Simulation summary

Crystal	Space group	System	Theory	Remark	Work function Φ [eV]	experiment
rock-salt TaC	Fm-3m	(001) surface, 11.1 Å film	MS2	-	3.58	work function 4.3 eV ((001) face, experiment quoted from Aizawa)
MoTe2	P21/m	sheet, 1 layer	PBE+D3(BJ)	-	4.44	MoTe2 (1T' (monoclinic), P21/m): work function 4.5 eV (film, UPS)
Al4 Cu1 Ru1(100) surface	I422	11.9 Å film	DFT-PBEsol	-	4.18	-
Pt1 Sn4(001) surface	Ccce	6.4 Å film	DFT-PBEsol	-	4.12	Pt1 Sn4 (orthorhombic Pt1 Sn4, Ccce): work function 4.7 eV (film, (010) face, photoemission secondary electron cut-off)
Sc5InN6	C2/m	(100) surface, 4.8 Å film	DFT-PBEsol	-	3.54	-
V(110) surface	Im-3m	8.4 Å film	DFT-PBE	-	4.81	V (Im-3m): work function 4.3 eV (bulk)
PdAuSn2	P-3m1	(11-20) surface, 8.3 Å film	DFT-PBE	-	4.30	-
O4 Ti1 V1(100) surface	P-42_1m	4.6 Å film	DFT-PBEsol	-	5.16	-
Ir1 Rh5	-	thin (100)-oriented layer, about 13 Å thick ({111} on the underlying cubic axes), with Co for the outermost Rh	DFT (LDA)	-	5.09	-
YCl	-	S substituting for Cl in a sheet, 25% S	DFT-PBEsol	doubtful	3.90	-
Ge1 Zr1	-	thin (10-10)-oriented layer, about 10 Å thick, with Al for the outermost Ge	DFT-PBEsol	-	3.83	-
B20 NiSi	P213	(001) surface, 8.9 Å film	DFT (r2SCAN)	-	4.81	NiSi (Pnma): work function 4.82 eV
lonsdaleite-type Sn(0001) surface	-	15.4 Å film, hydrogen-capped	PBE+D3	-	4.52	-
B2 FeRh(110) surface	Pm-3m	17.0 Å film	optB88-vdW	-	4.77	-
Cu2NiSn	Ama2	(100) surface, 6.5 Å film	DFT-PBE	-	4.54	-
Co3 Pd1(100) surface	Imm2	7.7 Å film	DFT-PBE	-	4.40	-